Calculated properties

Ni2GeSi (Pmc2_1, orthorhombic) by GGA-PBEsol → volume per atom 12 Å³/atom
CdZn2PAs (P4mm, tetragonal) by PET-OMat-S (machine-learned potential) (remark: without LO-TO splitting) → maximum zone-center phonon frequency (no LO-TO splitting) 240 cm-1
Mo4SSe7 (Cm, monoclinic), at 1 GPa by PBE+D3(BJ) → calculated band-gap energy 0.6 eV
4H-ZnS (P6_3mc, hexagonal) by MACE-MPA-0+D3(BJ) (machine-learned potential) → volume per atom 20 Å³/atom; vs lab value: volume = 19.81 Å³/atom (4-layer polytype, diffraction)
1T-TaS2 (P-3m1, trigonal) by PBE+D3(BJ) (remark: without LO-TO splitting) → maximum zone-center phonon frequency (no LO-TO splitting) 378 cm-1; vs lab value: TaS2 (2H, P63/mmc): highest zone-centre phonon = 404 cm⁻¹ (single crystal, 300 K, Raman spectroscopy)
InGa2AlAs4 (P-4m2, tetragonal), -3.6% uniaxial strain along [100] by PW91 → E_strain 10.36 meV/atom, longitudinal stress in uniaxial tension (+) or compression (−) -3.679 GPa
GeAs2CSe5 (P3m1, trigonal) by LDA (remark: doubtful: it includes the strain energy of another functional's geometry) → E_form 0.4 eV per atom
Hf2Cr3CN4 (R-3m, rhombohedral), on the lattice of Hf2Ti3CN4 by r²SCAN → electronic DOS in a window of about ±0.2 eV centered on the Fermi energy 0.204 states/eV per atom, DOS spin polarization near E_F 25.37 %, max. atomic spin moment m_s 2.923 μB
CrHf4NbN6 (P-3m1, trigonal), -1.2% uniaxial strain along [0001] by HSEsol → calculated band-gap energy 0.0 eV
RuO2 (P42/mnm) by r²SCAN → volume per atom 10 Å³/atom; vs lab value: volume = 10.45 Å³/atom (diffraction)
GaBi (P6_3/mmc, hexagonal) by GGA-PBE → electronic DOS in a window of about ±0.2 eV centered on the Fermi energy 0.558 states/eV per atom
AgAuS (Cmcm), +1.5% biaxial strain in the (001) plane by PET-OMat-S+D3(BJ) (machine-learned potential) → volume per atom 20 Å³/atom
Ga4NSb3 (P-4m2, tetragonal), on the lattice of In4NSb3 by r2SCAN+D3(BJ) → electronic DOS in a window of about ±0.2 eV centered on the Fermi energy 0.214 states/eV per atom
CdSe (P63/mmc) by PBE+D3(BJ) → E_form -0.5 eV per atom; vs lab value: CdSe (hexagonal, P63mc): formation enthalpy = -136 kJ/mol
perovskite-type RbNbO3 (Amm2, orthorhombic) by PBE0@PBE → calculated minimum vertical band gap 5.504 eV
AuIn2Sn2Sb (R3m), +2.4% biaxial strain in the (0001) plane, other dimensions held by GGA-PBEsol (remark: doubtful) → E_strain 9.782 meV/atom
MgGe3Cd2O6 (P4mm, tetragonal), at 3 GPa by LDA (remark: doubtful) → hole conductivity effective mass (directional harmonic mean) 1.079 m_0
NaVSiO4 (Cmcm, orthorhombic) by PBE+U → a-axis length 5.435 Å, b 8.558 Å, lattice parameter c 6.699 Å
chalcopyrite MgSiP2 (I-42d, tetragonal), +3% biaxial strain in the (001) plane, other dimensions held by GGA-PBE → lowest zone-centre optic mode frequency (negative when imaginary) 132.4 cm-1, mean electronic dielectric constant ε_∞ 8.767, directionally averaged long-wavelength refractive index 2.961; vs lab value: unstrained MgSiP2 (I-42d): electronic permittivity = 7.622 (single crystal, along c, ellipsometry)
Hf3ZrSe8, freestanding sheet, +6% uniaxial strain along a shortest lattice vector by GGA-PBEsol → EA 5.1 eV
Mn5FeSn2 (Amm2, orthorhombic) by PET-OMat-S (machine-learned potential) → K_0 113 GPa
AlB2-type NbB2 (P6/mmm) by GGA-PBEsol → electronic DOS in a window of about ±0.2 eV centered on the Fermi energy 0.342 states/eV per atom, average band velocity magnitude at E_F 8.157 10⁵ m/s
Cr3Fe3Sn2 (P-6m2, hexagonal) by GGA-PBEsol → E_form 0.2 eV per atom
ZnV2O6 (C2, monoclinic), at 10 GPa by r²SCAN → calculated minimum vertical band gap 2.452 eV; vs lab value: ZnV2O6 (C2/m) at ambient pressure: smallest direct gap = 2.6 eV (powder, diffuse reflectance)
AlInGa6As8 (I-42m, tetragonal), -0.5% uniaxial strain along [100] by LDA → hole conductivity effective mass (directional harmonic mean) 0.085 m_0, E_strain 0.150 meV/atom, longitudinal stress in uniaxial tension (+) or compression (−) -0.378 GPa
ZnSnO2 (P4/nmm, tetragonal) by GGA-PBEsol → a-axis length 3.903 Å, lattice parameter c 8.672 Å, theoretical density 5.432 g cm⁻³, mean nearest-neighbor separation 2.122 Å
cubic CsO4Cl (F-43m, cubic), +0.5% uniaxial strain along [110] by GGA-PBE → calculated minimum vertical band gap 5.330 eV
MoFeGa2Ge2 (P-4m2, tetragonal), -0.8% uniaxial strain along [100] by PET-OMat-S (machine-learned potential) → E_strain 0.079 meV/atom, longitudinal stress in uniaxial tension (+) or compression (−) -0.273 GPa
NbCo2Pt (P4/mmm) by GGA-PBEsol → electronic DOS in a window of about ±0.2 eV centered on the Fermi energy 0.542 states/eV per atom, average band velocity magnitude at E_F 3.058 10⁵ m/s, DOS spin polarization near E_F -33.90 %, arithmetic mean of the Voigt and Reuss shear moduli 147.6 GPa, isotropic Young's modulus in the Voigt–Reuss–Hill (VRH) scheme 373.9 GPa, C11 429.8 GPa
InGaP2 (R-3m, rhombohedral) by GGA-PBE → E_form 0.0 eV per atom
SnSi2 (P3m1, trigonal) by LDA → volume per atom 24 Å³/atom
thortveitite-type In2Si2O7, at 12 GPa by HSE06@PBE → calculated minimum vertical band gap 5.188 eV